When FePd3 (ordered AuCu3 type, Pm-3m) is measured, the ordered moment is 2.73 μB (for Fe). We ran MS1 on L12 FePd3 (Pm-3m) (AFM stacking of FM (110) layers) and found that its density of states within about 0.4 eV of the Fermi level is 0.872 states/eV per atom, its largest spin moment on one atom is 3.538 μB and its energy relative to the ferromagnetic start is 90.48 meV per Fe atom.

We ran HSE06+D3 on SiP2O6F2 (P-3) (biaxial ε∥ = +1.5%, (0001) plane) and found that its volume is 11.8 Å³ per atom.

We ran DFT-r2SCAN on cooperite (PtS) (+1.5% (001) biaxial strain, out-of-plane dimension fixed) and found that its lowest optical phonon at the zone centre (negative if imaginary) is 105.7 cm⁻¹.

When Nb2O5 (α) is measured, the electron mass is 4 m_e (oxygen-deficient, n-type, Seebeck effect). We ran r2SCAN+rVV10 on Nb2O5 (P-1) (12 GPa) and found that its electron effective mass is 1.37 electron masses.

We ran DFT-r2SCAN on Ir8Te5S7 (P1) (biaxial ε∥ = +1.2%, (001) plane) and found that its median energy of the optical transitions is 2.296 eV, its energy relative to the unstrained cell is 5.131 meV/atom and its mean in-plane stress, positive in tension is 3.623 GPa.

We ran DFT-r2SCAN on RuCo2Ni2Si10 (R3m) (biaxial ε∥ = -1.2%, (0001) plane) and found that its density of states within about 0.4 eV of the Fermi level is 0.240 states/eV per atom, its energy relative to the unstrained cell is 4.227 meV/atom and its mean in-plane stress, positive in tension is -4.503 GPa.

When Li2CsICl2 (I-42m) is calculated with DFT-HSE06, the formation energy is -1.81 eV per atom.

We ran MS0 on MgHfCu4 (F-43m) and found that its calculated band gap is 0.00 eV.